NiFe in No. 69 was studied in MACE-MPA-0 (machine-learned potential), where its E$_f$ equals -0.02 eV per atom.
MgGeO$_2$ in No. 36 was studied in rev-vdW-DF2, where its density ρ equals 4.445 g/cm³, its ⟨d$_{NN}$⟩ equals 1.943 angstrom, its lattice parameter a equals 4.292 angstrom, its cell length b equals 4.511 angstrom, its length of lattice vector c equals 9.952 angstrom and its average nearest-neighbor distance at the 4-coordinate Mg site equals 2.119 angstrom.
PdPt$_3$Ni$_4$Si$_8$ in No. 6 was studied in GGA-PBE, where its E$_f$ equals -0.54 eV per atom.
Within PBE+D3(BJ), As$_2$Te$_2$Se in No. 160 is found to have a single-crystal elastic constant C33 of 61.17 GPa, a single-crystal elastic constant C44 of 47.21 GPa, a Poisson's ratio from the Hill-averaged bulk and shear moduli of 0.249, a longitudinal wave speed c$_L$ in a polycrystal of 3.811 km/s, a v$_t$ (polycrystal) of 2.204 km/s and a Debye temperature derived from elastic moduli of 248.5 K.
Within HSE06@PBE, In$_2$Ga$_6$Se$_5$S$_3$ in No. 156 (uniaxial strain ε = -1.6% along [11-20]) is found to have a computed bandgap energy of 1.62 eV.
Within MACE-MPA-0 (machine-learned potential), Cr$_2$PAs in No. 31 (uniaxial strain ε = +2% along [010]) is found to have an E(ε) − E(0) of 3.112 meV/atom and an applied uniaxial stress (σ > 0 for tension) of 3.667 GPa.
Within PET-OMAD-S (machine-learned potential), ZrSi$_5$N$_8$ in No. 6 (+1.5% (010) biaxial strain) is found to have a volume of 11.8 Å³ per atom.
WO3 in Cmcm (-1% uniaxial strain along [100]) was studied in MACE-MPA-0 (machine-learned potential) (remark: without LO-TO splitting), where its top zone-centre optical mode equals 865 cm⁻¹.
Within GGA-PBE, CoNiGeSi in No. 26 is found to have a volume of 12.7 Å³ per atom.
Within vdW-DF, MnFePt$_6$ in No. 123 is found to have a magnetic moment of 1.07 Bohr magnetons per atom.
Within PET-OMat-S+D3(BJ) (machine-learned potential), HfSSe in No. 156 is found to have a G$_H$ of 28.64 GPa, a polycrystalline Young's modulus (Hill) of 69.60 GPa, a single-crystal elastic constant C11 of 130.0 GPa, a single-crystal elastic constant C12 of 27.98 GPa, a single-crystal elastic constant C13 of 10.96 GPa and a single-crystal elastic constant C33 of 50.27 GPa.
K$_2$MgCrF$_6$ in No. 139 (at a pressure of 10 GPa) was studied in r²SCAN, where its maximum site-projected spin moment equals 3.747 μ_B.
HgMg$_2$Te$_3$ in No. 156 was studied in GGA-PBEsol, where its m$_e$* equals 0.06 m₀.
W$_3$Mo$_5$N$_8$ in No. 6 was studied in LDA, where its volume equals 9.7 Å³ per atom.
MoPt$_2$Si$_3$ in No. 26 (uniaxial strain ε = -2.25% along [001]) was studied in GGA-PBEsol, where its average DOS within approximately ±0.4 eV of the Fermi level equals 0.210 states/eV per atom.
Experiment gives Bi (R-3m) a volume of 35.39 Å³/atom (diffraction). simple cubic bismuth was studied in GGA-PBE, where its volume equals 35.2 Å³ per atom.
Within GGA-PBEsol, TlGaTi$_2$S$_6$ in No. 25 (-1.6% (001) biaxial strain) is found to have a m$_e$* of 0.62 m₀.
LiHTa2O6 in R3 (at 1.5 GPa) was studied in HSE, where its computed bandgap energy equals 4.82 eV.
Fe$_7$Ge$_4$ in No. 187 (+1% biaxial strain parallel to (11-20), zero out-of-plane strain) was studied in GGA-PBE, where its average DOS within approximately ±0.4 eV of the Fermi level equals 0.836 states/eV per atom, its spin polarization near the Fermi level equals -32.16 %, its maximum site-projected spin moment equals 2.421 μ_B, its E(ε) − E(0) equals 2.740 meV/atom and its mean in-plane stress σ$_∥$ (positive = tensile) equals 3.140 GPa.
Within PBE0@PBE, SnSi$_5$ in No. 44 is found to have a computed smallest direct gap of 1.714 eV.
Within PW91, lutetium niobate in No. 65 is found to have a m$_e$* of 0.89 m₀.
As measured, Mn (I-43m) at ambient pressure has a volume of 12.20 Å³/atom (diffraction). hcp manganese in No. 194 (at a pressure of 6 GPa) was studied in MEAM (force field), where its volume equals 12.0 Å³ per atom.
Within GGA-PBEsol, In$_2$GaSb$_3$ in No. 156 is found to have a lattice parameter a of 4.516 angstrom, a length of lattice vector c of 11.08 angstrom, a density ρ of 5.637 g/cm³, a ⟨d$_{NN}$⟩ of 2.735 angstrom, a d$_{min}$(In–first shell) of 2.792 angstrom and a maximum distance from In to its first-shell neighbors of 2.823 angstrom.
osbornite (titanium nitride) (uniaxial strain ε = -3% along [001]) was studied in MEAM (force field), where its E(ε) − E(0) equals 18.08 meV/atom and its applied uniaxial stress (σ > 0 for tension) equals -21.17 GPa.